crystal & space group & system & experimental value & theory & calculated widest DOS gap near the Fermi level E$_{F}$ [eV] & calculated energy gap between occupied and unoccupied states [eV] \\
\hline
ReMoNbS$_{6}$ & - & neutral V$_{\mathrm{S}}$ defect (next to 2 Mo and 1 Nb) in a sheet, cell size N$_{atoms}$ = 27 & - & DFT (PBE) & 0.853 & 0.853 \\
CaSr$_{2}$O$_{3}$ & No. 164 & neutral Ca$_{\mathrm{Sr}}$ defect, -2.4% equibiaxial strain in (0001) ∥ cubic {111}, supercell size: 24 atoms & - & DFT (r2SCAN) & 3.785 & 3.785 \\
ordered W$_{0.5}$Mo$_{0.5}$S$_{2}$ & No. 164 & - & W0.5Mo0.5S2 (alloy, P63/mmc): band gap = 1.4 eV (photoluminescence at ambient conditions) & HSE06@PBE & 1.321 & 1.321 \\
MoSSe & - & 2D form & - & DFT (LDA) & 1.486 & 1.486 \\